Computed values

Measurements on unstrained CuGa0.5Al0.5O2 (alloy, R-3m) find a band gap of 2.84 eV (optical absorption). ordered CuGa0.5Al0.5O2 in P-3m1 (uniaxial strain ∥ [11-20]: -0.5%) was studied in PBE0, where its calculated energy band gap equals 3.6 eV.

Within rev-vdW-DF2, Ba2ScNbO6 in Pmm2 ((010) biaxial strain, ε = -1.2%) is found to have an electron band mass of 0.81 m₀.

Zr2TiVSi4 in Pmm2 (P = 6 GPa) was studied in MACE-MPA-0 (machine-learned potential), where its volume equals 16 Å³/atom.

Within DFT (PBEsol), BiScO3 in R3c ((0001) biaxial strain, ε∥ = -1.5%, ε⊥ = 0) is found to have a direction-averaged hole mass mh (harmonic mean) of 1.609 m₀, an E(ε) − E(0) of 6.787 meV atom⁻¹ and a half-trace of the in-plane stress tensor (compression negative) of -5.626 GPa.

ordered SrHf0.5Ti0.5O3 in Fm-3m was studied in SevenNet-0+D3(BJ) (machine-learned potential), where its volume equals 13 Å³/atom.

A 2D sheet of In2SbF was studied in vdW-DF-C09, where its electron band mass equals 0.05 m₀.

In the lab, Sb2S3 (Pnma) shows a volume of 24.37 Å³/atom (diffraction). Sb2S3 in Pnma was studied in PBE+D3(BJ), where its volume equals 23 Å³/atom.

ordered Cd0.5Zn0.5Se0.5Te0.5 in P3m1 (uniaxial strain ∥ [11-20]: +0.8%) was studied in Stillinger-Weber (force field), where its E(ε) − E(0) equals 0.373 meV atom⁻¹ and its uniaxial normal stress (compression negative) equals 0.539 GPa.

Ag3Cu3Sn2 in Pmm2 (+1.5% biaxial strain in the (100) plane) was studied in DFT (PBEsol), where its D(E) averaged from about 0.2 eV below to about 0.2 eV above EF equals 0.283 states/eV per atom and its half-trace of the in-plane stress tensor (compression negative) equals 1.856 GPa.

RbKBrI in P4/mmm was studied in DFT (PBE), where its volume equals 45 Å³/atom.

Within DFT (PBE), ordered Ga0.4Al0.6P0.4As0.6 in Imm2 ((100) biaxial strain, ε = -2%) is found to have a maximum first-shell bond length around arsenic of 2.460 Å and a strain along the (100) plane normal of 1.221 %.

WGeSi in Cmcm ((010) biaxial strain, ε = +1%) was studied in r2SCAN meta-GGA, where its maximum first-shell bond length around tungsten equals 2.707 Å and its strain along the (010) plane normal equals -0.369 %.

Within HSE06@PBE, LuAgNF in R3m is found to have a calculated minimum vertical band gap of 2.128 eV.

Sb in Pm-3m was studied in r2SCAN meta-GGA, where its D(E) averaged from about 0.4 eV below to about 0.4 eV above EF equals 0.495 states/eV per atom.

Within DFT (PBE), CoNiCu in C2 is found to have a net magnetization of 0.7 μB/atom.

A 2D sheet of AuGaSeTe was studied in DFT (PBEsol), where its D(E) averaged from about 0.2 eV below to about 0.2 eV above EF equals 0.600 states/eV per atom.